First-principles data

| Formula | Space group | System | Method | Remark | Result | experiment |
|---|---|---|---|---|---|---|
| Si$_4$TaZr$_5$ | #83 | - | PBEsol | - | elastic constant C33 216.1 GPa; elastic constant C44 121.2 GPa; Poisson's ratio (Hill average) 0.226; longitudinal speed of sound in a polycrystal 6.436 km/s; transverse speed of sound in a polycrystal 3.828 km/s; elastic Debye temperature 484.1 K | - |
| ordered Mg$_{0.75}$Zn$_{0.25}$O | #123 | - | PET-OMat-S (machine-learned potential) | - | volume 10 Å³ per atom | - |
| Mn5Ge | P-3m1 | - | WC | - | net magnetic moment 2.6 μB per atom | - |
| BaIn$_2$O$_4$ | #227 | under an applied pressure of 6 GPa | r2SCAN | - | static dielectric constant 10 | - |
| LaS$_2$Sc | #123 | - | HSE06 | - | elastic constant C13 28.89 GPa; elastic constant C33 217.8 GPa; elastic constant C44 20.51 GPa; Poisson's ratio (Hill average) 0.311; longitudinal speed of sound in a polycrystal 5.545 km/s; transverse speed of sound in a polycrystal 2.906 km/s | - |
| C$_4$GePb$_5$ | #119 | (001)-plane biaxial strain: +1% | r2SCAN | - | lattice constant a 3.882 Å; lattice constant c 28.37 Å; density 8.984 g/cm³; mean distance to the nearest neighbour 2.367 Å; shortest distance from C to its first shell of neighbours 2.324 Å; longest distance from C to its first shell of neighbours 2.349 Å | - |
| Ag$_2$CdSe$_2$SnTe$_2$ | #42 | - | HSE06 | - | volume 31 Å³ per atom | - |
| silicon dioxide | #87 | - | DD-r2SCANH | - | calculated smallest direct gap 10.93 eV | SiO2 (P42/mnm): optical gap 8.75 eV (single crystal, 290 K, optical absorption threshold) |
| AgF$_6$NaPt | #149 | - | PET-MAD-S 1.6+D3(BJ) (machine-learned potential) | - | shear modulus (Hill average) 10.22 GPa; Young's modulus (Hill average) 27.84 GPa; elastic constant C11 61.70 GPa; elastic constant C12 42.48 GPa; elastic constant C13 20.58 GPa; elastic constant C33 36.37 GPa | - |
| ordered Mg$_{0.25}$Zn$_{0.75}$S$_{0.5}$Te$_{0.5}$ | #5 | -0.8% uniaxial deformation along [100] | WC | - | calculated band gap 1.5 eV | - |
| AuMg$_4$Zr | #191 | - | LDA | - | density of states within about 0.2 eV of the Fermi level 0.467 states/eV per atom | - |
| CdMg$_2$S$_6$Zn$_3$ | #156 | - | mTASK | doubtful | hole mass (harmonic mean over directions) 0.671 m_e | - |
| Ir$_2$ZnZr | #225 | - | optB88-vdW | - | calculated band gap 0.0 eV | - |
| Ba$_3$O$_9$PbSnZr | #156 | - | HSE06 | - | density 7.317 g/cm³; mean distance to the nearest neighbour 2.247 Å; lattice constant a 5.926 Å; lattice constant c 7.262 Å; mean distance from Zr to its 6 nearest neighbours 2.082 Å; mean distance from Sn to its 6 nearest neighbours 2.062 Å | - |
| CuNi5B6 | Cm | - | r2SCAN+rVV10 | - | volume 9 Å³ per atom | - |
| AcCsSSe | #10 | - | r2SCAN+D3(BJ)-ATM | - | formation energy -2.1 eV per atom | - |
| ordered In$_{0.125}$Ga$_{0.875}$Se$_{0.75}$S$_{0.25}$ | #156 | under an applied pressure of 0.5 GPa | PET-OMAD-S+D3(BJ) (machine-learned potential) | - | lowest optical phonon at the zone centre (negative if imaginary) 17.48 cm⁻¹ | - |
| ordered Sc$_2$Se$_2$Te$_{0.5}$S$_{0.5}$ | #12 | - | r2SCAN | - | density 4.333 g/cm³; mean distance to the nearest neighbour 2.675 Å; lattice constant a 6.630 Å; lattice constant b 12.04 Å; lattice constant c 6.635 Å; β of the conventional cell 108.4 ° | - |
| InKTe$_2$ | #119 | - | SCAN | doubtful: it includes the strain energy of another functional's geometry | formation energy -0.8 eV per atom | - |
| C$_4$SiTa$_2$V | #156 | - | MACE-MPA-0 (machine-learned potential) | - | elastic constant C44 41.33 GPa; Poisson's ratio (Hill average) 0.371; longitudinal speed of sound in a polycrystal 5.703 km/s; transverse speed of sound in a polycrystal 2.579 km/s; elastic Debye temperature 372.8 K | - |
| ordered Sn$_{0.4}$Ge$_{0.2}$Si$_{0.4}$ | #166 | (0001) in-plane biaxial strain of +1.6%, no out-of-plane cell relaxation | PET-MAD-S 1.6 (machine-learned potential) | - | lowest optical phonon at the zone centre (negative if imaginary) 33.19 cm⁻¹ | - |
| GeLi$_3$Rh$_6$Si$_2$ | #71 | - | r2SCAN | - | mean distance from Si to its 8 nearest neighbours 2.492 Å | - |
| magnesium metastannate | #12 | - | PBEsol | without LO-TO splitting | highest zone-center phonon frequency 679 cm⁻¹ | - |
| BaGa$_4$O$_9$Sr$_2$ | #155 | - | r2SCAN | doubtful | static dielectric constant 24 | - |